Simulation summary

Task: estimate the r²SCAN+rVV10//rev-vdW-DF2 result for the reaction Si2H6* → SiH3SiH2* + H* on Mo(110) precovered with 2.9 (CH3)3CN per nm² (1.75 nm² cell) (remark: the same calculation in rev-vdW-DF2 missed its lab check on clean surfaces' barriers; it may split as it lands; the saddle is mainly another motion than the bond's breaking).
Answer: activation energy from the adsorbed reactant 0.23 eV

Q: What does scalar-relativistic MP2 give for a free pair of neutral neon and chlorine atoms (lowest-energy state found, with respect to the isolated atoms) (remark: not checked against measurements)?
A: The pair potential V(r) at r = 1.6 Å is 4.492 eV, the pair potential V(r) at r = 1.8 Å is 2.128 eV, the pair potential V(r) at r = 2 Å is 0.979 eV, the pair potential V(r) at r = 2.2 Å is 0.435 eV, the pair potential V(r) at r = 2.4 Å is 0.182 eV and the pair potential V(r) at r = 2.6 Å is 0.069 eV.

Task: estimate the r2SCAN result for a Cd dopant on an Al site in L12 scandium trialuminide (remark: not checked against measurements).
Answer: V_rel 5.7 Å3, biaxial strain coefficient of the defect formation energy ((001) plane, tensile positive), lowest value over all orientations -63 meV/%, biaxial strain coefficient of the defect formation energy ((001) plane, tensile positive), highest value over all orientations -48 meV/%, strain derivative of the defect formation energy for uniaxial stress along [100] (tensile strain positive), minimum over defect orientations -26 meV/% and highest slope of formation energy vs. tensile strain among defect orientations, uniaxial stress along [100] -14 meV/%

Task: estimate the r2SCAN result for Ni2ZrSi2 (No. 139).
Answer: lattice constant a 3.749 Å and c-axis lattice parameter 9.6481 Å
In the lab, it shows a = 3.75, c = 9.68 Å (diffraction).

Task: estimate the rev-vdW-DF2//r²SCAN+rVV10 result for the reaction O-H* + O-Si(SiCl3)Cl2* → (O)2Si(SiCl3)Cl* + HCl (later ligand exchange; following O-H* + Si2Cl6 → O-Si(SiCl3)Cl2* + HCl; the grafted Si is bonded to one O of the surface; SiCl3 = trichlorosilyl) on non-crystalline SiO2 with 4.1 surface OH per nm² (1.45 nm² surface cell) (remark: not checked against measurements; one patch of a glass that a learned potential made).
Answer: reaction energy to the separated products at the best site found 0.80 eV

Task: estimate the PBE0-D3(BJ)//ωB97X-D3(BJ) result for the gas-phase reaction Hf(CH3O)(MeCp)2(CH3) + B(OH)(OSiH3)2 → Hf(OB(OSiH3)2)(MeCp)2(CH3) + CH3OH (second reactant: a molecular model of boron's hydroxyl; surface modeled: silica) (remark: not checked against measurements).
Answer: enthalpic barrier at 298 K from infinitely separated reactants along the singlet reaction path -6.1 kJ/mol

Task: estimate the ωB97X-D3(BJ) result for HfF4 + SiH2Cl2 → HfClF3 + SiH2ClF (gas-phase ligand exchange).
Answer: r(Hf–Cl) for the bond formed in the first product 2.34 Å, Mayer bond order of the first product's new hafnium–chlorine bond 1.08, Hirshfeld partial charge on the Hf atom of the first product 0.96 e, r_Si–F (new bond in product 2) 1.59 Å, Si-F Mayer BO (bond formed, product 2) 1.11 and Si Hirshfeld charge (product 2) 0.44 e

Task: estimate the HSE06 result for V_O–2H complex near the interface of a-HfO2 on a-In3GaZn2O8 (6.4 angstroms inside the In3GaZn2O8 (amorphous) from interface 1) (remark: one site in one model; a lower structure may be missing; the passivant doesn't stay bonded at the defect; not checked against measurements).
Answer: binding energy of 2 H relative to free atoms (positive = bound), with the Fermi level at the valence band maximum of amorphous In3GaZn2O8 9.57 eV, E_B (positive = exothermic binding) from 2 atomic H, midgap E_F in a-In3GaZn2O8 7.30 eV and binding energy of 2 H relative to free atoms (positive = bound), with the Fermi level at the conduction band minimum of amorphous In3GaZn2O8 5.04 eV

Q: What does optB88-vdW on rev-vdW-DF2 geometries give for an ordered monolayer of the phosphonic acid C8H19O3P (R-PO(OH)2 → RPO3* + H2, R = octyl) on pristine Cu(111) (remark: this kind of calculation missed its lab check; at one density or more, includes a rearrangement of the surface)?
A: The surface coverage that minimizes the energy per molecule (out of 3.64, 4.55 and 5.21) is 4.55 molecules/nm².

Task: estimate the PBE0-D3(BJ)/SMD//B3LYP-D4 with no outer waters result for the solution-phase equilibrium SO4²⁻ + [Pb(H2O)6]²⁺ ⇌ [Pb(SO4)(H2O)3]⁰ + 3 H2O (solvent: water) (ligand, in any protonation state: sulfate) (remark: the same calculation in ωB97M-V/SMD missed its lab check; the method's mean absolute error on like measurements is 8.8 log units).
Answer: log K for binding at 25 °C 12.3

Q: What does optB88-vdW//rev-vdW-DF2 give for the SiH3CH2CHCH2* → SiH2CH2CHCH2* + H* step on the Ni-terminated δ-Ni2Si(100) slab (axes b < a < c) (remark: not checked against measurements)?
A: The energy of reaction with all species adsorbed separately is -0.13 eV.

Q: What does RPBE ΔSCF on r²SCAN+rVV10 geometries give for a C atom (bonded to H and 2 O) of intact adsorbed HCOOH on bare CoSi2(111) slab whose topmost trilayer is Si–Co–Si (0.91 nm⁻² coverage) (remark: not checked against measurements; at best metastable, as a reacted form is lower)?
A: The C 1s binding energy shift vs. gaseous HCOOH (reference C bonded to H and 2 O) after adding the work function of the surface without the adsorbate is -3.13 eV.

Q: What does ωB97M-V/SMD//B3LYP-D4 give for aqueous-phase oxidation by the HO2⁻ anion of the Si–H bond in SiGeSn modeled as a Si(SiH3)(SnH3)(OH)–H cluster (stepwise oxidative pathway, 1 M etchant, 3 added explicit waters) (remark: this method missed its lab check; the change with temperature is unreliable; probably too high, as this functional overestimates saddles with a long O-O bond)?
A: The Gibbs energy of activation at 80 °C taken as the largest increase from the reactants or any preceding minimum is 73.1 kJ/mol and the log10(k_Eyring/s⁻¹) per bond at 80 °C with 1 mol/L etchant is 2.1.

Task: estimate the B2GP-PLYP-D3(BJ)//ωB97X-D3(BJ) result for Cu(NH2)2 → Cu(NH2) + NH2 (gas phase) (remark: not checked against measurements; the double hybrid and the other functionals disagree).
Answer: BDE(0 K) 1.90 eV

Q: What does ωB97M(2) with measured sublimation enthalpies give for the reaction Ru(MeCp)2(g) + 12 HCOOH(g) → Ru(s) + 24 CO(g) + 19 H2(g) (remark: the same calculation in ωB97M-V missed its lab check)?
A: The heat of reaction at 298 K (ΔH) is 18.77 eV.

Q: What does rev-vdW-DF2//r²SCAN+rVV10 give for the reaction phenol → C6H5O* + H* (by C-H scission, with the H going to the surface's N) on pristine TiN(100) (1.16 nm² supercell) (remark: r2SCAN+rVV10 missed its lab check on barriers)?
A: The barrier height measured from the adsorbed state is 1.31 eV and the transition-state energy relative to the separated reactants is 0.38 eV.